| formula | symmetry | theory | result | lab value |
|---|---|---|---|---|
| TcVCl6 | P1 | r2SCAN+rVV10 | E_f -1.38 eV/atom | - |
| gurimite (V2Ba3O8) | - | HSE06 hybrid DFT | calculated min. direct gap 5.55 eV | band gap = 3.8 eV (powder, diffuse reflectance) |